Simulation summary

RbGeVI6 in P312; r2SCAN+U+rVV10; cell volume per atom: 42 Å3/atom
RbCd(NO2)3 in R3, no. 146; r2SCAN; cell volume per atom: 14 Å3/atom [experiment: volume = 14.11 Å³/atom (diffraction)]
RbGeIBr2 in P2_1/m, no. 11; r2SCAN+rVV10; cell volume per atom: 36 Å3/atom
Y4CPS2 in P2/m, no. 10; r2SCAN; cell volume per atom: 21 Å3/atom
V6Mo5Ge in Immm, no. 71; r2SCAN; cell volume per atom: 14 Å3/atom
Ba3Cu2Si4 in C2/m, no. 12; r2SCAN; cell volume per atom: 25 Å3/atom
RbLiMgS2 in I-4m2; r2SCAN; cell volume per atom: 23 Å3/atom
Ta6NbW3 in P2_1/m, no. 11; r2SCAN; cell volume per atom: 17 Å3/atom
EuPd2Bi2 in P4/nmm, no. 129; r2SCAN+rVV10; cell volume per atom: 25 Å3/atom
Mn2SeBr2 in R-3m; r2SCAN+rVV10; cell volume per atom: 24 Å3/atom
Ca3W3N5 in P-1, no. 2; r2SCAN; cell volume per atom: 15 Å3/atom
RbAg2BiBr6 in R3; r2SCAN+rVV10; cell volume per atom: 32 Å3/atom
B4C in P1; r2SCAN; cell volume per atom: 8 Å3/atom
Ba2AgWO6 in C2/m, no. 12; r2SCAN; cell volume per atom: 15 Å3/atom
Nb4CoGe in P4/mcc, no. 124; r2SCAN; cell volume per atom: 16 Å3/atom
Ni2S in Cmc2_1, no. 36; r2SCAN; cell volume per atom: 13 Å3/atom
HgTeCl in C2/m; r2SCAN+rVV10; cell volume per atom: 31 Å3/atom
EuPd2Pt3 in P6/mmm, no. 191; r2SCAN; cell volume per atom: 18 Å3/atom
Cu2RhTe4 in Imma; r2SCAN; cell volume per atom: 24 Å3/atom
C2H2F3NO in P2_12_12_1, no. 19; r2SCAN+rVV10; cell volume per atom: 10 Å3/atom [experiment: volume = 11.06 Å³/atom (143 K, diffraction)]
ZrPdZn2 in Cmcm, no. 63; r2SCAN; cell volume per atom: 16 Å3/atom
CrRu2Ir in P4/mmm, no. 123; r2SCAN; cell volume per atom: 14 Å3/atom
Y2AuZn4Ga3 in P-4m2, no. 115; r2SCAN; cell volume per atom: 18 Å3/atom
WFeB2 in Pnma; r2SCAN; cell volume per atom: 9 Å3/atom
FeRh3 in I4/mmm, no. 139; r2SCAN; cell volume per atom: 14 Å3/atom
Rb2CuMgCl5 in Cmc2_1, no. 36; r2SCAN+rVV10; cell volume per atom: 26 Å3/atom
Rb3NaNp3S8 in R-3m; r2SCAN+rVV10; cell volume per atom: 29 Å3/atom
Li2NpF8 in I4/mmm, no. 139; r2SCAN+U; cell volume per atom: 12 Å3/atom
RaCoO3 in P6_3/mmc, no. 194; r2SCAN+U; cell volume per atom: 14 Å3/atom
C10H6OS2 in P2_12_12_1, no. 19; r2SCAN+rVV10; cell volume per atom: 12 Å3/atom
Y3Zn9Al2 in Immm, no. 71; r2SCAN; cell volume per atom: 18 Å3/atom
CaIr2 in P6_3/mmc, no. 194; r2SCAN; cell volume per atom: 18 Å3/atom